- Sc4Mg3Zn (P4/mmm): r²SCAN density 3.00 g/cm³, energy above competing phases 10 meV/atom, cohesive energy 2.96 eV/atom, states at Fermi level 0.83 per eV per atom
- MgCoGe (P4/nmm): r²SCAN volume 15 Å³/atom
- tetragonal Zn₄Mg₈Pr (#139): r²SCAN volume 20 Å³/atom
- orthorhombic CdK₂O₂ (#60): r2SCAN+rVV10 volume 19 Å³/atom; vs measured: volume = 19.20 Å³/atom (diffraction)
- cubic Co₂₄Fe₇Sb (#221): r²SCAN bulk modulus 197 GPa
- Cu7Ge (Fm-3m): r²SCAN mean energy of a set of vacancies 0.84 eV
- monoclinic NiBaSi (100) surface (#14), slab: large: BEEF-vdW, on RPBE's structures adsorption energy of O by BEEF-vdW -1.75 eV
- tetragonal NbNiSr₂O₆ (#87): r²SCAN volume 12 Å³/atom
- orthorhombic Li₈As₂Se (015) surface (#71): r2SCAN+rVV10 surface energy 0.6 J/m2
- Nb2BeSi (P21/m): r²SCAN shear modulus 128 GPa, Young's modulus 313 GPa
- tetragonal Pd₁₅Zr₃Si₂ (#123): r²SCAN density 9.94 g/cm³, energy above competing phases 67 meV/atom, cohesive energy 5.08 eV/atom, states at Fermi level 0.29 per eV per atom
- tetragonal GaZn₂AgS₄ (#121): HSE06 theoretical least direct gap 2.77 eV, theoretical band gap with spin-orbit coupling 2.76 eV
- monoclinic AlGa₃Y₃ (#12): r²SCAN energy of formation -0.7 eV/atom
- tetragonal Mn₂LaSi₂ (#139): PBEsol energy of formation -0.5 eV/atom
- Tl2HfSe3 (P21/m): r2SCAN+rVV10 net moment 0.0 μB/atom
- monoclinic ZnAg₂SiS₄ (#7): HSE06 complexity factor of the holes in HSE06 0.9, hole mass in HSE06, in the lightest direction 0.91 mₑ, hole mass in HSE06, in the heaviest direction 1.60 mₑ, least vertical distance from the holes' band to the next, near its edge, in HSE06 0.04 eV, assured complexity factor of the holes in HSE06 0.9, assured density-of-states mass of the holes in HSE06 1.01 mₑ
- triclinic NaGeTe₂ (#2): r2SCAN+rVV10 density 4.52 g/cm³, energy above competing phases -3 meV/atom, cohesive energy 3.05 eV/atom
- cubic InCu₄Mg (100) surface (#216): r²SCAN work function 4.0 eV
- monoclinic In₉Mg₃Ba (#12): r²SCAN density 6.06 g/cm³, energy above competing phases 50 meV/atom, cohesive energy 2.43 eV/atom, states at Fermi level 0.40 per eV per atom
- orthorhombic HgMgF₄ (#36): r2SCAN+rVV10 density 6.74 g/cm³, energy above competing phases 54 meV/atom, cohesive energy 3.71 eV/atom
- Pb3TiO6 (Cmc21): r²SCAN net moment 0.0 μB/atom
- triclinic GaAg₃La₂Ca₃F₁₈ (#1), spin polarization neglected: PBE0 volume 14 Å³/atom
- orthorhombic RuCoNb (#74): r²SCAN energy of formation -0.1 eV/atom
- B2 PtSc: r²SCAN net moment 0.0 μB/atom
- orthorhombic TaHf₂C₃ (#62), Hᵢ: r²SCAN binding energy of one added H atom -1.39 eV, volume that one added H atom takes up 2.6 Å³, change of the cell's net moment with one H atom added 0.00 μB
- monoclinic HgMgLi₄ (100) surface (#11): r²SCAN work function 3.1 eV
- tetragonal Pt₂CoMo (#123): r²SCAN energy of formation -0.1 eV/atom
- Zr3S4 (Cmmm): r²SCAN energy of formation -1.8 eV/atom
- CuIn3Sb2Te2 (P-4m2): HSE06+D3 theoretical band gap 0.7 eV
- spinel Al₂CdO₄: an optimally tuned hybrid with spin-orbit coupling theoretical band gap 5.7 eV
- orthorhombic BiTi₂Zr (010) surface (#63): r²SCAN surface energy 1.0 J/m2
- orthorhombic MgSb₂ (101) surface (#71): r2SCAN+rVV10 surface energy 0.4 J/m2